According to PBEsol, C4 Hf2 Si1 W1 (P3m1) has a mean atomic volume of 13.5 Å³/atom.
According to MACE-MPA-0 (machine-learned potential), Ge2 Si1 Sn1 (P3m1) (-1.5% uniaxial strain parallel to [1-100]) has a mean atomic volume of 25.1 Å³/atom.
According to rev-vdW-DF2, hexagonal GST-225 has a mean atomic volume of 30.1 Å³/atom.
According to PET-MAD-S 1.6 (machine-learned potential), Be5S4Te (I-4m2) has a mean atomic volume of 15.9 Å³/atom.
According to SevenNet-l3i5 (machine-learned potential), Na2 Pt1 Zn1 (P4/mmm) has a mean atomic volume of 19.9 Å³/atom.
At the PBE+D3(BJ) level, K1 Li2 Na1 Se2 (P4mm) ((001) biaxial strain, ε = +2%) shows a mean atomic volume of 21.8 Å³/atom.
According to SevenNet-l3i5 (machine-learned potential), O14 Sc1 Ta2 Y5 (C2/m) has a mean atomic volume of 13.2 Å³/atom.
According to PBEsol, NiAs-type TiSb (P63/mmc) (+2% uniaxial strain along [0001]) has a mean atomic volume of 21.3 Å³/atom. Measurements on unstrained TiSb (P63/mmc) find a volume of 22.91 Å³/atom (diffraction).
At the PET-OMAD-S (machine-learned potential) level, bismuth antimonate (I4_1/a) shows a mean atomic volume of 13.5 Å³/atom. In the lab, BiSbO4 (C2/c) shows a volume of 12.86 Å³/atom (293 K, diffraction).
At the SevenNet-0 (machine-learned potential) level, Cd1 Li6 Tl5 (P3m1) shows a mean atomic volume of 21.4 Å³/atom.
At the Tersoff (force field) level, zinc-blende SiGe (+1% uniaxial strain parallel to [111]) shows a mean atomic volume of 21.4 Å³/atom.
At the PBEsol level, AuCu7O4 (P2/m) shows a mean atomic volume of 13.2 Å³/atom.